First-principles data

At the SOGGA level, S(Te) (site 2 of 7) in trigonal HfPd3Te7Se in P3m1 (1 of 21 replaced) (remark: doubtful: it includes the strain energy of another functional's geometry) shows a substitution energy E_sub of 0.19 eV.
According to rVV10, a sheet of ZrS2 in R-3m (2 layers) has a CBM effective mass of 0.50 m₀.
At the HSE03 level, the (110) surface of Be2SeTe in I-42d (5.7 Å film) shows a conduction band minimum below the vacuum level of 4.11 eV.
At the r2SCAN+SOC level, YPdSn in P31m shows a DOS near E_F (about ±0.4 eV) of 0.377 states/eV per atom.
According to HSE06 hybrid DFT, H(i)[0] in trigonal PtAuGa2 in P-3m1 (36-atom supercell, referenced to the pure elements) (remark: doubtful: it includes the strain energy of another functional's geometry) has a defect formation enthalpy ΔH_f of 0.82 eV.
According to r2SCAN meta-GGA, a (11-20)-oriented rhombohedral perovskite BaCeO3 surface (12.5-Å-thick slab) has a mean NN distance of 2.286 Å, a film thickness t from the outermost nuclear positions of 11.20 Å and a minimum distance between any two atoms of 2.040 Å.
According to DD-RSH-CAM, In substituting for Ge in K3H2GeNO3 in P-1 (1 in 4) (remark: doubtful) has a calculated largest gap near E_F of 4.592 eV.
At the LAK level, trigonal Ba3BiAsS8 in P3m1 (remark: doubtful: the cell and its end members may not have kept one structure) shows a Ba3As2S8–Ba3Bi2S8 mixing energy (P-3m1 endmembers as reference) of 11.89 meV atom⁻¹.
According to HSE06 hybrid DFT, a neutral Sb-on-Cd antisite in Ca2CdSbBi in Cmc21 (30-atom cell) has a calculated largest gap near E_F of 0.433 eV and a calculated E_LUMO − E_HOMO of 0.000 eV.
At the r2SCAN+D3(BJ)+SOC level, a (100)-oriented tetragonal TiVAs surface in P4/nmm (10.6-Å-thick slab) shows a γ_surf of 2.57 J m⁻².
According to DFT (PBEsol), cubic WO2 in Fm-3m has an atomic volume of 9.7 Å^3/atom. As measured, WO2 (P21/c) has a volume of 11.09 Å³/atom (diffraction).
According to r2SCAN meta-GGA, a (10-10)-oriented hexagonal CoAl6Ge2 surface in P-62m (17.2-Å-thick slab) has a γ_surf of 0.76 J m⁻².
According to DFT (PBEsol), a (101)-oriented tetragonal V4CrIr5 surface in P4/mmm (10.7-Å-thick slab) has a vacuum work function of 4.51 eV.
According to r2SCAN-L, V(Te)[0] (site 2 of 8) in trigonal W2TiMoTe8 in P3m1 (36 atoms/cell) has a DOS near E_F (about ±0.4 eV) of 0.368 states/eV per atom.
At the SevenNet-l3i5 (machine-learned potential) level, a neutral Ni-on-Mg antisite in MgNi3B in Pm-3m (35-atom cell, from the pure elements) shows a defect formation enthalpy ΔH_f of 1.36 eV.
At the r2SCAN meta-GGA level, rhombohedral La2PtPd in R-3m shows an enthalpy of formation of -1.02 eV/atom.
According to r2SCAN meta-GGA, monoclinic SnSi7 in P2_1/m has an a of 6.852 Å, a unit-cell edge length b of 3.909 Å and a length of lattice vector c of 13.15 Å.
According to r2SCAN+rVV10, trigonal AcScTeO6 in P312 has an atomic volume of 14.6 Å^3/atom.
At the vdW-DF-C09 level, a (10-11)-oriented rhombohedral FeRh4Si2 surface in R-3m (6.9-Å-thick slab) shows a magnetization M of 0.60 μB/atom.
At the vdW-DF2 level, Mo2Re2S5TeSe2 in Pm (remark: doubtful: it includes the strain energy of another functional's geometry) shows a Mo2Re2S5Te3–Mo2Re2S5Se3 mixing energy (Pm endmembers as reference) of 11.07 meV atom⁻¹.
At the SG4 level, V(As)[0] in orthorhombic InGa3AsSb3 in Pmm2 (32-atom supercell, referenced to the pure elements) shows a defect formation enthalpy ΔH_f of 2.18 eV.
According to r2SCAN meta-GGA, Ga(Si) in tetragonal CeMo2CSi2 in P4/mmm (1 of 8 replaced) has a substitution energy E_sub of 0.32 eV.
At the BEEF-vdW level, tetragonal Ni2ZrGe2 in I4/mmm shows a DOS near E_F (about ±0.2 eV) of 0.598 states/eV per atom.
At the r2SCAN meta-GGA level, orthorhombic SrCaGeS4 in Fdd2 shows an atomic volume of 26.3 Å^3/atom.